DFT results

crystal	space group	case	theory	remark	result	measured
HgZn₃S₄ (mercury zinc sulfide)	No. 115	(001) biaxial strain ε_∥ = +1.2%, ordered-cell indexing	HSE06 hybrid DFT	-	theoretical maximum gap around the Fermi energy 2.302 eV; theoretical HOMO-LUMO gap 2.302 eV	-
ZrTa4C5	C2/m	neutral C vacancy (next to 5 Ta and 1 Zr), 30-atom cell, from the pure elements	DFT (PBE)	-	formation enthalpy 0.56 eV	-
Sn4S5Se3	R3m	neutral Sn vacancy (next to 3 S and 3 Se), 24-atom cell	DFT-LDA	doubtful: the moment doesn't fit the electron count, so bands are partly filled on this k-mesh	theoretical HOMO-LUMO gap 0.000 eV	-
rock-salt hafnium nitride	-	neutral v_N, 32-atom cell, N-rich growth conditions	r2SCAN meta-GGA	doubtful: it includes the strain energy of another functional's geometry	formation enthalpy 3.52 eV	-
potassium hexachloromolybdate(IV)	No. 225	(111) face, slab thickness = 22.5 Å	DFT (PBEsol)	-	⟨d_NN⟩ 2.589 Å; slab thickness between the outermost nuclei 19.61 Å; shortest interatomic distance 2.357 Å	-
2H-silver	-	-	r2SCAN meta-GGA	-	atomic volume 17.4 Å³/atom	volume 17.81 Å³/atom (diffraction)
AlBAs₂ (112̄0) surface	No. 160	slab thickness = 13.0 Å	DFT (PBE)	-	⟨d_NN⟩ 2.170 Å; slab thickness between the outermost nuclei 12.14 Å; shortest interatomic distance 2.061 Å	-
LiTiO₂ (lithium titanium oxide)	No. 141	(100) face, slab thickness = 10.2 Å	r2SCAN meta-GGA	-	workfunction 1.92 eV	-
Ga₄AlP₂As₃	No. 160	-	DFT-LDA	-	polycrystalline shear wave velocity 3.219 km s⁻¹; Debye temperature from elastic constants 384.5 K	-
PtNiAl3	-	(11-20) film, about 8 Å thick, with Co for the outermost Al	DFT (PBE)	-	workfunction 4.59 eV	-
AlGa3As4	Pm-3m	-	DFT (PBEsol)	-	a-axis length 5.290 Å	-
Al2Si2O7	C2/c	-	r2SCAN meta-GGA	-	E_form -3.20 eV/atom	Al2Si2O7 (metakaolinite): formation enthalpy -3341 kJ/mol, or -3.1481 eV/atom (298 K)
wurtzite cadmium selenide (101̄0) surface	No. 186	slab thickness = 11.2 Å	HSE06@PBE	-	theoretical direct gap E_g,dir 1.911 eV	bulk CdSe (hexagonal, P63mc): band gap 1.74 eV
PdNiSi	P-62m	Pt substituting for Pd, 11.1% Pt	DFT (PBEsol)	-	N(E) within ~0.4 eV of E_F 0.234 states/eV per atom	-
boron nitride	No. 187	2D sheet, 2 ML	DFT-LDA	doubtful	conduction-band effective mass 0.50 m_0	-
H4CdZnO4	P2/m	sheet, 1 layer	PBEsol+D3	-	ionisation energy 3.98 eV	-
LiPF6	R-3	Nb substituting for P, 1 in 4	DFT (PBEsol)	-	ΔE_sub -2.90 eV	-
hexagonal gallium telluride	No. 194	2D sheet, 3 ML	rev-vdW-DF2	-	E_vac − E_CBM 4.43 eV	-
KLi2PS4	I-42m	(100) surface, 6.5 Å film	DFT (PBE)	-	γ_surf 0.21 J m⁻²	-
Cd₄TeSe₂S	No. 111	-	DFT (PBEsol)	-	bulk modulus B_0 52 GPa	-
ZrHf₂TaNbN₅	No. 44	-	r2SCAN meta-GGA	doubtful: it includes the strain energy of another functional's geometry	E_mix (ref. ZrHf₂Nb₂N₅ and ZrHf₂Ta₂N₅, both Imm2) -1.676 meV atom⁻¹	-
intermetallic PdNi₃	No. 59	-	PET-OMat-S (machine-learned potential)	-	atomic volume 12.0 Å³/atom	-
Ag₂AlGaSe₄ (silver aluminum gallium selenide)	No. 82	-	DFT (PBE)	-	a-axis length 6.038 Å; lattice parameter c 11.19 Å	-
W₃S₄Se₂	No. 8	Cl_S (site 1 of 4), Cl doping level: 5%	r2SCAN+D3(BJ)-ATM	-	theoretical maximum gap around the Fermi energy 1.110 eV; theoretical HOMO-LUMO gap 0.000 eV	-
GeSi₃	No. 156	neutral v_Ge (site 4 of 4), 48-atom cell, Si-rich growth conditions	r2SCAN meta-GGA	-	formation enthalpy 3.91 eV	-
HfZrV₂S₈ (hafnium zirconium vanadium sulfide)	-	2D sheet	r2SCAN+rVV10	-	N(E) within ~0.4 eV of E_F 0.375 states/eV per atom; spin polarisation of the electronic states near the Fermi level 92.92 %; highest spin magnetic moment among all atomic sites 1.234 Bohr magnetons	-
wurtzite magnesium telluride (112̄0) surface	-	slab thickness = 6.9 Å	r2SCAN meta-GGA	-	ionisation energy 6.05 eV	-
intermetallic Ni₄AuCuSn₂	No. 166	Fe_Ni (next to 1 Au, 3 Cu, 6 Ni and 4 Sn), Fe doping level: 25%	DFT (PBEsol)	-	N(E) within ~0.4 eV of E_F 0.733 states/eV per atom; spin polarisation of the electronic states near the Fermi level -34.83 %; total spin magnetic moment of the cell 2.202 Bohr magnetons; highest spin magnetic moment among all atomic sites 2.068 Bohr magnetons	-
RbKBa6	P-6m2	neutral Rb-on-Ba antisite (site 1 of 2), 24-atom cell, from the pure elements	DFT (PBE)	-	formation enthalpy 0.06 eV	-
titanium monosilicide	No. 65	Ge_Si, Ge doping level: 12.5%	DFT (PBEsol)	-	a-axis length 3.619 Å; b-axis lattice constant 4.165 Å; lattice parameter c 3.792 Å; mean dopant-site bond length (CN = 12) 2.754 Å; ΔV_atom/V_atom 1.171 %	-
CdMgSSe	R3m	(11-20) surface, 4.2 Å film	DFT-LDA	-	ionisation energy 6.36 eV	-
Sc₃Ga₂N₅ (scandium gallium nitride)	No. 12	(100) face, slab thickness = 10.4 Å	DFT-LDA	-	ionisation energy 4.97 eV	-